Computed values

| Compound | Symmetry | System | Method | Remark | Result | experiment |
|---|---|---|---|---|---|---|
| WTaCuAl5 | P4/mmm | - | PBE | - | DOS near EF (about ±0.2 eV) 0.381 states/eV per atom | - |
| monoclinic Nb3W3Co6Ag | Cm | +2.25% shear strain between [010] and [001] | r2SCAN | - | DOS near EF (about ±0.4 eV) 1.014 states/eV per atom; energy relative to the unstrained structure 2.104 meV per atom; shear stress component 2.217 GPa | - |
| hexagonal BaVSe3 | - | +1.5% biaxial strain in the (0001) plane | MACE-MPA-0 (machine-learned potential) | - | mean atomic volume 25.5 Å³ per atom | unstrained BaVSe3 (P63/mmc): volume = 24.87 Å³/atom (diffraction) |
| tetragonal CaSrZr2O6 | P4/mmm | at 10 GPa | PBEsol | - | mean atomic volume 13.2 Å³ per atom | - |
| PbSrHfSnO6 | Pmmm | - | MACE-MPA-0 (machine-learned potential) | - | mean atomic volume 14.1 Å³ per atom | - |
| monoclinic TiSiC2 | Cm | - | LDA | - | computed minimum direct energy gap 0.953 eV | - |
| B2 NiMn | Pm-3m | - | PBEsol | - | B0 175 GPa | - |
| CaMgCl4 | C2/m | +1% uniaxial strain along [010] | r²SCAN0 | - | computed minimum direct energy gap 7.575 eV | - |
| trigonal SnTeSeO8 | P3m1 | on the lattice of SnMoTeO8 | PBE | doubtful | hole conductivity effective mass (directional harmonic mean) 5.159 m_e | - |
| Ba2BiSbO6 | Fm-3m | -1.2% biaxial strain in the (001) plane | PBE | - | electron band mass 0.32 m_e | - |
| RuCo2Si6 | P-3m1 | - | rev-vdW-DF2 | - | DOS near EF (about ±0.2 eV) 0.369 states/eV per atom | - |
| trigonal Ag3In | P-3m1 | +2.4% biaxial strain in the (0001) plane | r2SCAN | - | DOS near EF (about ±0.2 eV) 0.276 states/eV per atom; ⟨σ∥⟩ (tension positive) 2.821 GPa | - |
| Pb2SSe | Pmm2 | - | PBEsol | - | mean atomic volume 27.0 Å³ per atom | - |
| trigonal NbTaSeTe3 | P3m1 | - | LDA | doubtful: it includes the strain energy of another functional's geometry | ΔEf -0.49 eV per atom | - |
| monoclinic In2Al3NP4 | Cm | -1% biaxial strain in the (010) plane | PBEsol | - | computed E_gap 0.77 eV | - |
| trigonal NiAl2 | P-3m1 | +1.5% biaxial strain in the (0001) plane, other dimensions held | AM05 | doubtful | Fermi velocity averaged over the Fermi surface 5.739 10⁵ m/s | - |
| rhombohedral ordered Sn0.4Si0.6C | R3m | - | PBE | - | mean atomic volume 12.8 Å³ per atom | - |
| rhombohedral AgAsSe2 | R-3m | at 1.5 GPa | r²SCAN+D3(BJ) | - | mean atomic volume 20.6 Å³ per atom | AgAsSe2 (R-3m) at ambient pressure: volume = 22.54 Å³/atom (diffraction) |
| tetragonal Sr2MnFeO6 | P4/mmm | +1.5% biaxial strain in the (001) plane, other dimensions held | PBEsol | - | maximum atom-resolved spin moment 2.843 Bohr magnetons; ⟨σ∥⟩ (tension positive) 5.758 GPa | - |
| Hg3S2Te | P3m1 | - | PET-OMat-S (machine-learned potential) | - | ΔEf -0.10 eV per atom | - |
| Co2Ni2Cu | R3m | +1.5% biaxial strain in the (0001) plane | LDA | doubtful | ⟨σ∥⟩ (tension positive) 7.277 GPa | - |
| VSnSe4 | - | free-standing 2D crystal, +1% uniaxial strain in its plane, at right angles to a shortest lattice vector | HSE06 | - | computed E_gap 0.00 eV | - |
| rhombohedral SnTiC2 | R-3m | at 3 GPa | PBE | - | computed E_gap 0.00 eV | - |
| hexagonal Ba2H3NO6 | P-62m | -1% uniaxial strain along [0001] | PBEsol | - | electron band mass 3.27 m_e | - |